Task: estimate the r2SCAN+rVV10+SOC result for Ti₆BC₃ (space group Amm2, orthorhombic).
Answer: average volume per atom 10.8 Å3/atom

Task: estimate the r2SCAN result for NiNbO₄ (space group P2/c, monoclinic).
Answer: average volume per atom 10.3 Å3/atom

Task: estimate the LDA result for barium carbonate (space group Pnma, orthorhombic).
Answer: calculated Eg 4.24 eV

Task: estimate the PBEsol result for rutile stannic oxide (space group P4₂/mnm, tetragonal).
Answer: frequency of the lowest Γ-point optical mode (negative values denote imaginary frequencies) 102.9 1/cm

Q: What does PBE give for AgCuCl₂ (space group P3m1, trigonal) (-1.2% biaxial strain in the (0001) plane) (remark: without LO-TO splitting)?
A: The maximum zone-center phonon frequency (no LO-TO splitting) is 244 1/cm.

When GeZrO4 (I41/a) is measured, the highest zone-centre phonon is 802 cm⁻¹ (powder, Raman spectroscopy).
Q: What does PBE give for GeZrO4 (space group P-4m2) (remark: without LO-TO splitting)?
A: The maximum zone-center phonon frequency (no LO-TO splitting) is 680 1/cm.

When NbAs (I41md) is measured, the volume is 17.39 Å³/atom (diffraction).
Q: What does PBEsol give for NbAs (space group P63/mmc)?
A: The average volume per atom is 17.5 Å3/atom.

Q: What does PBEsol give for L21 FeCo₂In (-1% uniaxial strain along [111]) (remark: doubtful)?
A: The D(E) averaged from about 0.2 eV below to about 0.2 eV above EF is 0.327 states/eV per atom and the spin polarization P close to the Fermi level is 27.26 %.